Computed values

Compound & Space group & experimental value & Method & Result \\
\hline
LuHf2IrGeAs (001) surface & No. 59 & - & RPBE & adsorption energy of CO by RPBE -0.34 eV \\
Y2MgNiO6 & No. 148 & - & r2SCAN+U & net magnetic moment 0.00 μB/atom \\
Zr3In2C2Bi2 & R-3m & - & r2SCAN+rVV10 & net magnetic moment 0.00 μB/atom \\
WFeSi (013) surface & No. 62 & - & r2SCAN & surface energy 2.37 J/m2 \\
CoAl5 & No. 140 & - & r2SCAN & root-mean-square Fermi velocity 4.10 10⁵ m/s; plasma frequency along a 2.86 eV; plasma frequency along b 2.86 eV; plasma frequency along c 2.14 eV \\
indium orthophosphate (InPO4) & No. 62 & - & r2SCAN & net magnetic moment 0.00 μB/atom \\
LiSrAs & No. 187 & LiSrAs (Pnma): volume 23.13 Å³/atom (295 K, diffraction) & r2SCAN & volume 23.9 Å³/atom \\
β-mercury(II) chromate & - & - & r2SCAN+U & volume 15.0 Å³/atom \\